Simulation summary

Task: estimate the HSE06 result for TlO3Cl (R3m) (remark: doubtful: it relaxed to a cell whose proportions differ from the given one's by over 8%).
Answer: hole effective mass m_h* harmonically averaged over directions 2.896 m0

Task: estimate the r2SCAN result for a neutral In-on-Ga antisite (site 1 of 2) in InGaN2 (Amm2) (32-atom cell, from the pure elements).
Answer: defect formation enthalpy ΔH_f 1.13 eV

Q: What does PBEsol give for Mn_Mo in Cr3Si-type SnMo₃ (1 out of 24) (remark: doubtful)?
A: The total spin magnetic moment of the cell is 1.802 μ_B.

Q: What does MACE-MPA-0 (machine-learned potential) give for C_N in SnY₂N (#194) (1 out of 8)?
A: The substitutional energy is 2.36 eV.

Task: estimate the PBEsol result for InRuO₄(001) (#13) (5.2-Å-thick slab) (remark: not the ground state).
Answer: net spin moment 0.17 Bohr magnetons per atom

Task: estimate the MACE-MPA-0 (machine-learned potential) result for Be substituting for Fe in FeIr3 (P4/mmm) (1 in 8).
Answer: substitutional energy 0.18 eV

Task: estimate the HSE06 result for PdBaP(112̄0) (#194) (6.2-Å-thick slab).
Answer: electronic density of states near the Fermi level (within about 0.2 eV) 0.475 states/eV per atom

Q: What does HSE06 give for Al₂Nb₃C (#213)?
A: The enthalpy of formation is -0.62 eV/atom.

Q: What does PET-OMat-S (machine-learned potential) give for Va_B⁰ in wurtzite boron phosphide (#186) (boron-rich, 36 atoms/cell)?
A: The defect formation enthalpy ΔH_f is 3.76 eV.

Q: What does GAM give for PdPt₅(110) (#123) (3.9-Å-thick slab) (remark: doubtful)?
A: The electronic density of states near the Fermi level (within about 0.2 eV) is 1.791 states/eV per atom.

Task: estimate the MACE-MPA-0 (machine-learned potential) result for Ni₇Pt₂Mn₂ (#12).
Answer: enthalpy of formation -0.08 eV/atom

Q: What does LDA give for Ga_B in low-pressure magnesium boron nitride (1 out of 8)?
A: The calculated largest energy gap near the Fermi level is 1.203 eV and the calculated gap between the highest occupied and lowest unoccupied levels is 1.203 eV.

Q: What does r2SCAN give for Nb₂O₂F₃(001) (#15) (8.1-Å-thick slab)?
A: The work function φ is 3.76 eV.

Q: What does BEEF-vdW give for alpha-cobalt (#194)?
A: The electronic density of states near the Fermi level (within about 0.4 eV) is 0.924 states/eV per atom, the spin polarisation near the Fermi level is -62.45 % and the maximum local spin moment is 1.619 μ_B.
Experiment gives it an ordered moment of 1.71 μB (powder, for Co).

Task: estimate the PBEsol result for Hᵢ⁰ in Pd₃Pt (#139) (palladium-rich, 32 atoms/cell).
Answer: defect formation enthalpy ΔH_f -0.14 eV

Q: What does HSE06 give for Ir₂RhTe₆(110) (#12) (7.9-Å-thick slab)?
A: The work function φ is 5.15 eV.

Q: What does PBEsol give for TaLaBa₂O₆ (#148)?
A: The calculated largest energy gap near the Fermi level is 3.657 eV and the calculated gap between the highest occupied and lowest unoccupied levels is 3.657 eV.

Task: estimate the r2SCAN result for VAg₂BaSe₃S (#1).
Answer: net spin moment 0.13 Bohr magnetons per atom

Task: estimate the PBEsol result for a neutral Ga vacancy (site 1 of 5) in Ga7AlSb8 (Pmm2) (32-atom cell, from the pure elements).
Answer: defect formation enthalpy ΔH_f 1.95 eV

Q: What does r2SCAN give for AlZnTi₃(010) (#63) (10.3-Å-thick slab)?
A: The average distance from each atom to its closest neighbor is 2.763 Å, the slab thickness between the outermost nuclei is 7.827 Å and the smallest interatomic separation is 2.753 Å.

Q: What does PET-OMat-S (machine-learned potential) give for V₃B₃C (#63) (remark: without LO-TO splitting)?
A: The highest phonon wavenumber at q = 0 (without LO–TO splitting) is 922 1/cm.

Q: What does r2SCAN give for Mo₄W₂Ta₂Ti (#12)?
A: The length of lattice vector a is 13.58 Å, the b lattice parameter is 3.177 Å, the unit cell dimension c is 7.099 Å, the crystal density is 13.26 g/cm^3, the average distance from each atom to its closest neighbor is 2.709 Å and the interaxial angle β in the conventional cell is 108.3 °.

Task: estimate the r2SCAN result for Zr6FeGaSn (P-6).
Answer: calculated electronic band gap 0.00 eV

Task: estimate the r2SCAN result for a (100)-oriented film of RhLaSb₂ (around 13 Å in thickness, indices relative to the ordered structure's axes, outermost La exchanged for Lu).
Answer: work function φ 4.24 eV

Q: What does r2SCAN give for Cu_Au (8-fold site) in Sn₃Au₈Ba₃ (#12) (4.17% Cu-doped)?
A: The electronic density of states near the Fermi level (within about 0.4 eV) is 0.396 states/eV per atom.

Q: What does PET-OMat-S (machine-learned potential) give for In₂Ni(010) (#70) (11.7-Å-thick slab)?
A: The surface energy σ is 0.67 J/m².

Q: What does r2SCAN give for PtFeHf₄ (#124)?
A: The length of lattice vector a is 6.373 Å and the unit cell dimension c is 5.607 Å.

Q: What does PBEsol give for Va_Sc⁰ in Ti₃Sc (#194) (titanium-rich, 24 atoms/cell)?
A: The defect formation enthalpy ΔH_f is 3.07 eV.

Task: estimate the r2SCAN result for InAlTe3 (P21/c).
Answer: effective mass of electrons 0.55 m0

Q: What does r²SCAN+SOC give for a neutral In vacancy in YScZnIn (F-43m) (32-atom cell)?
A: The electronic density of states near the Fermi level (within about 0.4 eV) is 0.734 states/eV per atom.

Task: estimate the r²SCAN+D3(BJ)-ATM result for Va_Be⁰ (site 3 of 3) in NbBe₃ (#166) (48-atom simulation cell).
Answer: electronic density of states near the Fermi level (within about 0.4 eV) 0.334 states/eV per atom

Q: What does BEEF-vdW give for Ti_In (site 1 of 4) in Ga₃In₄Sb₇ (#44) (1 out of 8) (remark: doubtful: the moment doesn't fit the electron count, so bands are partly filled on this k-mesh)?
A: The total spin magnetic moment of the cell is 0.694 μ_B and the maximum local spin moment is 0.667 μ_B.